formula & symmetry & system & theory & remark & result & observed \\
\hline
Mo3Se4Te2 & P3m1 & at 3 GPa & MN15 & - & computed direct gap E$_g$,dir 2.454 eV & - \\
Sc5Ga3N8 & C222 & - & DFT-PBEsol & - & computed direct gap E$_g$,dir 0.999 eV & - \\
monoclinic C$_{12}$H$_{12}$Te$_4$ & C2/m & external pressure of 4.5 GPa & rVV10 & doubtful: the gap is so narrow that the bands may be crossed or inverted & computed direct gap E$_g$,dir 0.216 eV & - \\
rhombohedral CdZn$_3$S$_2$Te$_2$ & R3m & - & hybrid DFT (HSE06) & - & computed direct gap E$_g$,dir 0.722 eV & - \\
hexagonal BiTlSeTe & P$\bar{6}$m2 & - & hybrid DFT (HSE06) & - & computed direct gap E$_g$,dir 1.030 eV; Voigt–Reuss–Hill shear modulus 17.57 GPa; aggregate Young's modulus Y (VRH) 45.13 GPa; C$_{11}$ 58.79 GPa; C$_{12}$ 25.18 GPa; C$_{13}$ 23.54 GPa & - \\
PbCdS2 & P3m1 & at 1 GPa & DFT (r2SCAN) & - & computed direct gap E$_g$,dir 2.126 eV & - \\
tetragonal LuAsO$_4$ & P4/nbm & - & hybrid DFT (HSE06) & - & computed direct gap E$_g$,dir 5.077 eV & - \\
Zn3Se2Te & I-4m2 & +2% uniaxial strain along [100] & DFT (r2SCAN) & - & computed direct gap E$_g$,dir 1.511 eV & - \\
Sr2CaSn3O9 & Pm & - & DFT (LDA) & - & computed direct gap E$_g$,dir 2.085 eV & - \\
C2H3AuClN & P21/m & at 0.5 GPa & M08-SO & - & computed direct gap E$_g$,dir 6.978 eV & - \\
TiS2 & C2/m & - & rev-vdW-DF2 & - & computed direct gap E$_g$,dir 0.403 eV & - \\
trigonal Pb$_2$CdBr$_6$ & P$\bar{3}$1m & - & HSEsol & - & computed direct gap E$_g$,dir 3.546 eV & - \\
monoclinic AlIn$_3$Br$_{12}$ & C2 & +2.4% biaxial strain parallel to (100) & HSE06+D3 & - & computed direct gap E$_g$,dir 3.818 eV; energy difference ΔE with respect to the unstrained lattice 6.360 meV per atom; direction-averaged in-plane stress σ$_{ip}$ (positive for tension) 1.202 GPa & - \\
monoclinic Cd$_3$Zn$_2$Se$_3$Te$_2$ & Cm & uniaxially strained by -2.25% along [100], zero transverse strain & GW (G₀W₀@PBEsol) & - & computed direct gap E$_g$,dir 1.271 eV & - \\
demicheleite-(I) (BiSI) & Pnma & - & PBE0@PBE & - & computed direct gap E$_g$,dir 3.187 eV & smallest direct gap = 1.63 eV (room-temperature photoluminescence peak) \\
tetragonal CaC$_2$ & I4/mmm & external pressure of 8 GPa & GW (G₀W₀@PBE) & - & computed direct gap E$_g$,dir 3.685 eV & - \\
rhombohedral Ag$_3$NO$_3$Se & R3c & uniaxial [1$\bar{1}$00] strain of +1.5% & DFT (r2SCAN) & - & computed direct gap E$_g$,dir 0.988 eV & - \\
rhombohedral Ga$_7$P$_4$As$_3$ & R3m & - & evGW0@PBEsol & - & computed direct gap E$_g$,dir 1.862 eV & - \\
trigonal ScInPbI$_6$ & P312 & - & hybrid DFT (HSE06) & - & computed direct gap E$_g$,dir 2.742 eV; directional harmonic mean hole mass ⟨1/m$_h$*⟩⁻¹ 1.207 mₑ & - \\
tetragonal AgCuIn$_2$Se$_4$ & I$\bar{4}$2m & - & HSEsol & - & computed direct gap E$_g$,dir 0.505 eV & AgCuIn2Se4 (alloy, I-42d): band gap = 1.09 eV (film, 300 K, optical transmission) \\
BaTiO3 & P3m1 & - & hybrid DFT (HSE06) & - & computed direct gap E$_g$,dir 3.414 eV & BaTiO3 (tetragonal, P4mm): smallest direct gap = 3.13 eV (single crystal, 298 K, from k^2 extrapolation, optical absorption edge) \\
SnSeO5 & C2/c & - & hybrid DFT (HSE06) & - & computed direct gap E$_g$,dir 3.655 eV & - \\
monoclinic B$_6$As$_5$Sb & Pm & -2% biaxial strain parallel to (100) & DFT (r2SCAN) & - & computed direct gap E$_g$,dir 1.211 eV & - \\
monoclinic Sc$_6$S$_2$Se$_2$Te$_5$ & C2/m & - & TM & - & computed direct gap E$_g$,dir 0.750 eV & - \\